According to r2SCAN meta-GGA, the (100) surface of RuNiCuAl₂ (space group I4mm, tetragonal) (7.4 Å thick layer) has a density of states within about 0.2 eV of the Fermi level of 0.564 states/eV per atom.
At the r2SCAN meta-GGA level, the (100) surface of magnesium sesquicarbide (space group C2/m, monoclinic) (14.0 Å thick layer) shows a surface energy of 1.8 J/m2.
At the r2SCAN meta-GGA level, VMo₇ (space group R3̄m, rhombohedral) shows a lattice constant a of 8.843 Å and a lattice constant c of 10.85 Å.
At the DFT (PBEsol) level, the (001) surface of V₂MoO₆ (space group P4₂/mnm, tetragonal) (12.3 Å thick layer) shows a density of states within about 0.2 eV of the Fermi level of 0.617 states/eV per atom, a spin polarisation near the Fermi level of 21.24 % and a largest spin moment on one atom of 0.816 μB.
According to EAM (force field), Cu₇Al₆ (space group R3̄m, rhombohedral) has a volume of 14 Å³/atom.
At the DFT (PBEsol) level, BaIn6Al2 (space group P4/mmm) shows a formation energy of -0.1 eV/atom.
At the DFT (PBEsol) level, a neutral W vacancy (next to 4 Mo and 4 W) in NbW₃Mo₂ (space group P4/mmm, tetragonal) (pure-element reservoirs, 24-atom supercell) shows a formation energy of 4.2 eV.
At the r2SCAN meta-GGA level, the (001) surface of MgHfSb (space group P4/nmm, tetragonal) (22.0 Å thick layer) shows a work function of 3.8 eV.
At the HSE06 hybrid DFT level, the (001) surface of AlSiP₃ (space group Pnma, orthorhombic) (9.1 Å thick layer) shows a surface energy of 0.7 J/m2.
According to optB88-vdW, Ta substituting for Nb in NbTe₅ (space group Cmcm, orthorhombic) (1 of 6 replaced) (remark: doubtful: it includes the strain energy of another functional's geometry) has a substitution energy of 0.3 eV.
According to r2SCAN meta-GGA, a neutral P-on-Pt antisite in Y8Pt3PSe4 (space group R-3m) (32-atom cell, from the pure elements) (remark: doubtful: it includes the strain energy of another functional's geometry) has a formation energy of -1.6 eV.
According to GW (G₀W₀@r²SCAN), the (101̄1) surface of ilmenite-type magnesium metagermanate (4.1 Å thick layer) has a calculated smallest direct gap of 6.069 eV. Measurements on bulk MgGeO3 (Pbca) find an optical gap of 5.68 eV (polycrystal, 295 K, diffuse reflectance).
At the HSE06 hybrid DFT level, Hg substituting for Zn (site 2 of 4) in 8H-ZnS (space group P63mc) (12.5% Hg) shows a calculated widest gap near the Fermi level of 2.014 eV and a calculated gap between filled and empty levels of 2.014 eV. Experimentally, undoped ZnS (8H, P63mc) has a band gap of 3.83 eV.
According to HISS+SOC, the (010) surface of Rb₂CdSbH (space group P2₁/m, monoclinic) (9.4 Å thick layer) has an electron affinity of 1.5 eV.
According to DFT (PBEsol), Mn₄Fe₃NiGe₄ (space group Imm2, orthorhombic) has a density of states within about 0.4 eV of the Fermi level of 0.805 states/eV per atom, a spin polarisation near the Fermi level of -7.68 %, a largest spin moment on one atom of 2.309 μB and an energy of mixing from MnFeGe and MnNiGe in the P63/mmc structure of -5.173 meV/atom.
At the r²SCAN+D3(BJ) level, Hf3Te2 (space group I4/mmm) shows a volume of 25 Å³/atom.